Calculated properties

HISS predicts that a (111) film of V (about 8 Å thick) has a density of states within about 0.2 eV of the Fermi level of 0.509 states/eV per atom.

DFT (PBEsol) predicts that the (010) surface of Ag2CdGeSe3Te in Cm (16.8 Å film) has an electron affinity of 4.89 eV.

DFT (PBEsol) gives the W_V defect in Ca₃O₈V₂ in C2/m (1 out of 8) (remark: doubtful: the cell isn't fully relaxed) a substitution energy of 2.34 eV.

optB86b-vdW predicts that HfMgSn₂ in R-3m has a density of states within about 0.2 eV of the Fermi level of 0.399 states/eV per atom and a mean Fermi velocity of 7.647 10⁵ m/s.

DFT (PBEsol) gives the Cu₂MnNi(100) surface in I4/mmm (3.5 Å thick) a theoretical band gap of 0.00 eV.

r2SCAN+rVV10 gives In substituting for Mo in scheelite-type BaMoO4 in I41/a (1 in 4) (remark: doubtful: it includes the strain energy of another functional's geometry) a substitution energy of 9.97 eV.

DFT-LDA predicts that the La_Ba defect in Ba₂Cu₆P₃ in P-62m (1 out of 6) has a density of states within about 0.4 eV of the Fermi level of 0.266 states/eV per atom.

r2SCAN meta-GGA gives the C₃Cr₂Ti₂(001) surface in C2/m (14.4 Å thick) (remark: doubtful: the cells may be in different spin or electronic states, so their differences needn't come from the stated change) a net moment of 0.22 μB/atom.

DFT (PBEsol) predicts that Al₂GaGeRhSc₃Sn in Pm has a longitudinal speed of sound in a polycrystal of 5.845 km/s, a transverse speed of sound in a polycrystal of 3.460 km/s and an elastic Debye temperature of 435.9 K.

DFT (PBEsol) predicts that the Cl_N defect in AlN₂Zr₄ in Cmcm (1 out of 8) (remark: doubtful: it relaxed to a cell whose proportions differ from the given one's by over 8%) has a density of states within about 0.4 eV of the Fermi level of 0.449 states/eV per atom.

r2SCAN meta-GGA gives the V_P⁰ defect (site 3 of 4) in BGa₃In₄P₈ in P2 (32-atom supercell) a largest shift of a host atom of 0.591 Å.

r2SCAN meta-GGA gives the (111) surface of Ti3Sb in Pm-3m (11.8 Å film) a density of states within about 0.2 eV of the Fermi level of 1.249 states/eV per atom.

HSE06+D3(BJ) gives Be substituting for Ga in beta-GaSe in P63/mmc (1 in 16) a theoretical widest gap near the Fermi level of 1.367 eV and a theoretical gap between filled and empty levels of 0.000 eV. When undoped GaSe (P63/mmc) is measured, the band gap is 2.0 eV.

r2SCAN+D3(BJ)-ATM gives AgF₆PtRb in P312 an energy of formation of -1.89 eV/atom.

r2SCAN meta-GGA gives FrI₂K in R-3m a theoretical smallest direct gap of 4.171 eV.

GW (G0W0 from r2SCAN) predicts that As substituting for S (site 2 of 3) in Cd6S5Se in P1 (1 in 15) has a theoretical widest gap near the Fermi level of 0.637 eV and a theoretical gap between filled and empty levels of 0.609 eV.

HSE06 hybrid DFT predicts that a neutral Ga-on-Al antisite (site 1 of 4) in Ga2Al4P3As3 in Pmm2 (24-atom cell) has a theoretical widest gap near the Fermi level of 1.968 eV and a theoretical gap between filled and empty levels of 1.968 eV.

PET-OMat-S (machine-learned potential) predicts that Bi₂Rh₂Sr in P2₁/m has an energy of formation of -0.40 eV/atom.

r2SCAN meta-GGA gives ordered MgS₀.₅Te₀.₅ in I-42d a volume of 27.6 Å³/atom.

PET-OMAD-S (machine-learned potential) predicts that Na3CaYS4 in P-43m has an energy of formation of -1.35 eV/atom.

r2SCAN meta-GGA gives the HgNaSe(010) surface in C2/m (5.4 Å thick) an ionization energy of 5.03 eV.

MS-B86bl gives Nb8Sn in I4/mmm (remark: doubtful: it includes the strain energy of another functional's geometry) an energy of formation of -0.06 eV/atom.

PET-OMat-S (machine-learned potential) gives CuGa₃Ti₃ in C2/m an energy of formation of -0.35 eV/atom.

HSE06 hybrid DFT predicts that the Sn_Bi defect in BaBiCu in P6₃/mmc (1 out of 8) has a theoretical gap between filled and empty levels of 0.000 eV.

DFT (PBEsol) gives Cl₆CsInPb in P312 a theoretical widest gap near the Fermi level of 3.320 eV and a theoretical gap between filled and empty levels of 3.320 eV.

WC predicts that the wolframite-type GaNbO₄(010) surface (5.6 Å thick) (remark: doubtful: the cells may differ in a second way, such as a distortion that only some of them made, so their differences needn't come from the stated change) has an ionization energy of 7.46 eV.

HSE06 hybrid DFT gives the Ca₃InO(11-20) surface in P6₃/mmc (13.7 Å thick) a theoretical band gap of 0.00 eV.

r2SCAN meta-GGA gives the Ce_Sr defect in rock salt OSr (1 out of 16) (remark: doubtful: it includes the strain energy of another functional's geometry) a substitution energy of 0.74 eV.

r2SCAN meta-GGA predicts that the (110) surface of MgSc2Ir in P4/mmm (13.2 Å film) has a mean distance to the nearest neighbour of 2.786 Å, a distance between the film's outermost nuclei of 11.55 Å and a shortest distance between two atoms of 2.603 Å.

MVS predicts that the LiO₆Si₂V clinopyroxene(001) surface in C2/c (9.9 Å thick) has a largest spin moment on one atom of 1.843 μB.

r2SCAN+rVV10+SOC predicts that the Tl_In defect in In₂N₃Ti₅ in R-3m (1 out of 8) (remark: doubtful: it includes the strain energy of another functional's geometry) has a substitution energy of 0.50 eV.

DFT (PBEsol) predicts that Co₄Ir₂TaV₃ in Amm2 has an energy of formation of -0.28 eV/atom.